DFT results

Q: What does MACE-MPA-0 (machine-learned potential) give for NiCuIn in I4mm?
A: The enthalpy of formation is 0.0 eV per atom.

Task: estimate the PET-OMAD-S (machine-learned potential) result for CaGaGeH in P3m1.
Answer: Voigt–Reuss–Hill shear modulus 33.43 GPa, polycrystalline Young's modulus (Hill) 83.13 GPa, elastic constant C<sub>11</sub> 130.9 GPa, elastic constant C<sub>12</sub> 46.16 GPa, elastic constant C<sub>13</sub> 26.96 GPa and elastic constant C<sub>33</sub> 62.77 GPa

Task: estimate the GLLB-SC result for akimotoite (magnesium metasilicate) (at 6 GPa) (remark: doubtful).
Answer: directionally averaged hole effective mass (harmonic mean) 2.723 m₀

Task: estimate the DFT (PBEsol) result for CsCl-type LaCd in Pm-3m (remark: without LO-TO splitting).
Answer: maximum zone-center phonon frequency (no LO-TO splitting) 104 cm⁻¹

Task: estimate the PET-OMAD-S (machine-learned potential) result for the Li-Mg compound LiMg<sub>7</sub> in P-6m2.
Answer: bulk modulus B 33 GPa

Task: estimate the DFT (r2SCAN) result for LiCu2Al in Fm-3m.
Answer: electronic density of states near the Fermi level (within about 0.2 eV) 0.263 states/eV per atom and mean Fermi velocity ⟨v<sub>F</sub>⟩ 11.56 10⁵ m/s

Q: What does DFT (PBEsol) give for BeCdSSe in P3m1 (-1.5% biaxial strain in the (0001) plane)?
A: The elastic constant C<sub>13</sub> is 44.82 GPa, the elastic constant C<sub>33</sub> is 170.4 GPa, the elastic constant C<sub>44</sub> is 23.29 GPa, the strain energy is 3.065 meV/atom, the average in-plane stress (σ<sub>xx</sub> + σ<sub>yy</sub>)/2 (tensile > 0) is -1.649 GPa and the Poisson's ratio (Hill) is 0.324.

In the lab, C (P63/mmc) shows a C44 of 4.5 GPa (graphite, single crystal, 293 K) and a Poisson's ratio of 0.31 (graphite, polycrystal, 298 K, isotropic graphite, extrapolated to zero porosity).
Q: What does rev-vdW-DF2 give for graphite (carbon) in P6<sub>3</sub>/mmc?
A: The elastic constant C<sub>44</sub> is 5.59 GPa and the Poisson's ratio (Hill) is 0.204.

Task: estimate the DFT (PBEsol) result for the Ag-Al compound AgAl<sub>3</sub> in Pm-3m (on the lattice of CuAl3).
Answer: ⟨d<sub>NN</sub>⟩ 2.754 Å and avg. NN distance at the Ag site (12 neighbors) 2.754 Å

Experimentally, unstrained GeTe (R3m) has a bulk modulus of 36.7 GPa (resonant ultrasound spectroscopy at room temperature).
Q: What does DFT (PBEsol) give for rhombohedral germanium(II) telluride (-2% uniaxial strain along [1-100])?
A: The bulk modulus B is 45 GPa.

Q: What does PET-OMAD-S (machine-learned potential) give for the Sr-Sn compound Sr<sub>2</sub>Sn in Pnma (remark: without LO-TO splitting)?
A: The maximum zone-center phonon frequency (no LO-TO splitting) is 139 cm⁻¹.

In experiments on SrS (Fm-3m), the volume is 27.14 Å³/atom (diffraction).
Q: What does DFT-LDA give for rock-salt SrS in Fm-3m?
A: The volume per atom is 26 Å^3/atom.

Q: What does r2SCAN+D3(BJ) give for ordered Cs<sub>0.25</sub>K<sub>0.75</sub>I in Pm-3m (remark: doubtful: it includes the strain energy of another functional's geometry)?
A: The mixing enthalpy with respect to Fm-3m KI and Fm-3m CsI is 32.06 meV/atom.

Experiment gives Ti2O3 (R-3c) a volume of 10.44 Å³/atom (diffraction).
Q: What does DFT (PBE) give for Ti2O3 in P-3m1?
A: The volume per atom is 12 Å^3/atom.

Q: What does DFT (PBEsol) give for β′-CuZn (+2% biaxial strain in the (111) plane, other dimensions held)?
A: The ⟨d<sub>NN</sub>⟩ is 2.520 Å, the shortest Zn nearest-neighbour distance is 2.520 Å and the largest Zn–ligand distance in the first coordination shell is 2.564 Å.

In experiments on MgSe (F-43m), the band gap is 4.05 eV (zinc blende, 300 K).
Q: What does mBJ give for zinc-blende magnesium selenide?
A: The calculated energy gap is 4.0 eV.

Task: estimate the DFT (r2SCAN) result for Ti<sub>2</sub>HfCN<sub>2</sub> in P3m1.
Answer: enthalpy of formation -1.6 eV per atom

Task: estimate the DFT (PBEsol) result for the Ag-Ni-Sn compound AgNiSn<sub>2</sub> in P-3m1.
Answer: direction-averaged ρλ 10.80 10⁻¹⁶ Ω m², ab-plane ρ × λ 9.331 10⁻¹⁶ Ω m², (ρλ)_c 15.74 10⁻¹⁶ Ω m², Poisson's ratio (Hill) 0.328, polycrystalline longitudinal sound velocity 4.119 km s⁻¹ and transverse wave speed c<sub>T</sub> in a polycrystalline solid 2.085 km s⁻¹

As measured, Ga3P2Sb (alloy, F-43m) has a band gap of 1.65 eV (film).
Task: estimate the r2SCAN+D3(BJ) result for Ga3P2Sb in P3m1.
Answer: calculated minimum direct band gap 0.165 eV

Task: estimate the PET-MAD-S 1.6 (machine-learned potential) result for AlBP<sub>2</sub> in R3m (-0.8% uniaxial strain along [0001]) (remark: without LO-TO splitting).
Answer: maximum zone-center phonon frequency (no LO-TO splitting) 721 cm⁻¹

Q: What does DFT (PBEsol) give for the indium gold silver antimonide InAuAgSb in P3m1?
A: The lowest zone-center optical phonon frequency (negative if imaginary) is 71.03 cm⁻¹, the phonon contribution to the basal-plane electrical resistivity at 300 K is 11.34 micro-ohm cm, the c-axis resistivity due to electron-phonon scattering at 300 K is 17.26 micro-ohm cm, the λ<sub>e</sub>-ph is 0.435 and the electronic mean free path ℓ at 300 K is 10.64 nm.

Task: estimate the AM05 result for α-elemental tin (at 2 GPa).
Answer: electronic density of states near the Fermi level (within about 0.2 eV) 0.047 states/eV per atom

Task: estimate the PET-OMAD-S (machine-learned potential) result for the strontium gold silicide SrAu<sub>2</sub>Si<sub>2</sub> in I4/mmm (remark: without LO-TO splitting).
Answer: maximum zone-center phonon frequency (no LO-TO splitting) 387 cm⁻¹

Task: estimate the LDA+SOC result for ordered Ga<sub>0.5</sub>Al<sub>0.5</sub>P<sub>0.75</sub>As<sub>0.25</sub> in P3m1.
Answer: calculated minimum direct band gap 1.198 eV